First-principles data

compound  symmetry  case  method  remark  result  expt.
YScInN₃  I4mm  -  SCAN  -  direction-averaged hole mass m_h (harmonic mean) 0.404 m₀  -
CrMnO₄  Cmmm  -2.25% uniaxial strain along [100], other dimensions held  GGA-PBEsol  -  near-Fermi-level density of states (DOS, window half-width ≈ 0.2 eV) 0.348 states/eV per atom; spin polarisation near the Fermi level -62.69 %; maximum site-projected spin moment 2.096 μ_B; strain energy 8.269 meV/atom; uniaxial tensile stress (negative in compression) -13.06 GPa  -
B20 RuGe  P2₁3  -1% biaxial strain in the (111) plane  GGA-PBE  -  cell parameter a 4.866 angstrom; density ρ 10.01 g/cc; average nearest-neighbor distance 2.464 angstrom; shortest Ru–X distance (X in the first shell) 2.459 angstrom; longest Ru–neighbour distance in the first coordination sphere 3.008 angstrom; strain along the (111) plane normal 0.649 %  unstrained RuGe (cubic, P213): a = 4.85 Å
ZnAl₂S₄  Fd3̄m  -  PW91  -  calculated E_gap 2.5 eV  band gap = 3.5 eV (single crystal, 300 K, optical absorption edge)
MgZnO₂  P3m1  +2.4% biaxial strain in the (0001) plane  PET-OMat-S+D3(BJ) (machine-learned potential)  -  lowest optical phonon frequency at Γ (imaginary shown as negative) 139.7 cm-1  -
Ta₃NbCo₈  R3m  -  GGA-PBEsol  doubtful: it includes the strain energy of another functional's geometry  enthalpy of formation -0.2 eV/atom  -
LaNi₂P₂  I4/mmm  -  RPBE  -  V/N 16 Å³/atom  volume = 15.47 Å³/atom (diffraction)
Mo₄Se₃Te₅  Pm  -2% biaxial strain in the (001) plane  DFT-LDA  doubtful  electron effective mass 0.47 m₀  -